Simulation summary

formula, space group, system, theory, formation enthalpy [eV per atom], measured
NaHg, Pm-3m, -, r2SCAN+rVV10, -0.23, "NaHg (Cmcm): formation enthalpy -47.3 kJ/mol, or -0.245 eV/atom (powder, 291 K, calorimetry)"
monoclinic CaZnSi7P2, P21/m, -, HSE, -0.27, -
monoclinic In2O3, C2/m, spin-unpolarized, r²SCAN, -1.77, "In2O3 (C-M2O3 type, Ia-3): formation enthalpy -926 kJ/mol (298 K)"
tetragonal TlIn2Pb, P4/mmm, -, r2SCAN+rVV10, 0.03, -
rhombohedral NaPdAl4As2, R-3m, -, r²SCAN, -0.64, -
orthorhombic CuAsTeSe, Pnma, -, HSEsol, -0.13, -
trigonal LiCaAlF6, P-31c, -, r²SCAN, -3.87, -
orthorhombic Na2AuP, Cmcm, -, HSE, -0.51, -
cubic BeAlB3O7, P-43m, -, r²SCAN, -2.84, -
tetragonal KTlPb, P4/nmm, -, r²SCAN, -0.23, -
triclinic MnSi3P5, P1, -, r²SCAN, -0.21, -
tetragonal IrZn2, I4/mmm, -, r²SCAN, -0.23, -
monoclinic ordered W0.5Mo0.5O3, P21/c, -, r2SCAN+U, -2.05, -
Co5In11, P2/m, -, r²SCAN, 0.03, -
rhombohedral Ru3OsSi4, R-3m, -, r²SCAN, -0.57, -
monoclinic Nb2O3, C2/c, -, r²SCAN, -2.55, -